Compound  Symmetry  System  Method  Volume per atom [Å^3/atom]  experimental value
monoclinic AgPbAuO2  C2/c  -  r2SCAN+rVV10  17.3  -
CsPb2Nb3O10  P4/mmm  -  PBE  15.6  -
orthorhombic BaU2Te6  Amm2  -  PBE  34.5  -
Na2PdP2  P21/c  -  r2SCAN+rVV10  17.8  -
cubic Ca3Pt4Ge4  I-43m  no spin  r2SCAN  20.9  -
trigonal Tl2Se  P31m  -  r2SCAN+rVV10  30.8  -
Sr2SmAlO5  Fmmm  -  HSE06  13.7  -
rhombohedral Fe4Co2SiAs  R-3m  -  r2SCAN  11.2  -
cubic MgZrF6  -  -  r2SCAN  15.8  -
rhombohedral InF3  R-3c  no spin  r2SCAN+rVV10  14.0  InF3 (R-3c): volume = 15.19 Å³/atom (diffraction)
CoRh2Zn  P4/mmm  -  r2SCAN  13.2  -
rhombohedral SrEu(CO3)2  R-3  -  r2SCAN  14.3  -